BiCe2O2 [I4/mmm] by PET-OMat-S (machine-learned potential) -> volume 21 Å³ per atom [lab value: volume = 22.35 Å³/atom (diffraction)]
NaKTeCl6 [P312] by DFT (r2SCAN) (remark: doubtful) -> electron effective mass m* 1.75 m_0